Computed values

1. In₃AsSb₂ in No. 164, uniaxial strain ε = +0.8% along [0001]: GGA-PBEsol volume 26 Å³/atom
2. Pt2NiCuAl6 in P3m1: GGA-PBEsol volume 15 Å³/atom
3. Sn₃SeTe₂ in No. 139, at 3 GPa: r²SCAN volume 29 Å³/atom
4. Mg2In4AlZnSn4 in I222, -1% biaxial strain in the (010) plane: PET-MAD-S 1.6 (machine-learned potential) volume 24 Å³/atom
5. silicon arsenide (SiAs) in No. 58, at 8 GPa: TM volume 18 Å³/atom
6. PdTeO3 in P21/m: rev-vdW-DF2 volume 15 Å³/atom
7. ordered Zr₀.₅Ti₀.₅SnSe in No. 99, at 4 GPa: r²SCAN volume 20 Å³/atom
8. Tl4Se5Te in I4/m: r²SCAN volume 28 Å³/atom
9. AgCuGa₂Te₃Se in No. 7: PET-MAD-S 1.6+D3(BJ) (machine-learned potential) volume 27 Å³/atom
10. VPd₃ in No. 194, -0.75% (0001) biaxial strain: r²SCAN volume 14 Å³/atom; vs experiment: unstrained VPd3 (I4/mmm): volume = 14.34 Å³/atom (diffraction)
11. NbCr4Mo5 in P4/mmm: PET-OMat-S (machine-learned potential) volume 14 Å³/atom
12. HfAl₂F₈ in No. 12: GGA-PBEsol volume 14 Å³/atom
13. calcium peroxide (CaO₂) in No. 205: r²SCAN volume 13 Å³/atom
14. Li₂IrBr₂Cl₄ in No. 2, +2% (001) biaxial strain: rev-vdW-DF2 volume 22 Å³/atom
15. ordered Cd₀.₆₂₅Hg₀.₃₇₅S in No. 156, -1.6% (112̄0) biaxial strain: Stillinger-Weber (force field) volume 24 Å³/atom
16. chalcopyrite lithium gallium telluride: GGA-PBEsol volume 29 Å³/atom
17. Zr2PtNi3Si4 in P-4m2: HISS+SOC volume 14 Å³/atom
18. krypton (Kr) in No. 225: SCAN+rVV10 volume 42 Å³/atom
19. LuAsO₃ in No. 160: GGA-PBEsol volume 16 Å³/atom
20. Sr₂Ca₂Sb₂S in No. 139: TPSSh volume 33 Å³/atom
21. BaAl₂ZrO₆ in No. 155, at 6 GPa: r²SCAN volume 10 Å³/atom
22. U₂W in No. 139: HSE03 volume 19 Å³/atom
23. C10H14MgN4O8 in P-1: SevenNet-l3i5+D3(BJ) (machine-learned potential) volume 9 Å³/atom; vs experiment: volume = 9.69 Å³/atom (293 K, diffraction)
24. CuInTe2 in I-42d: PET-OMat-S (machine-learned potential) volume 31 Å³/atom; vs experiment: volume = 29.33 Å³/atom (diffraction)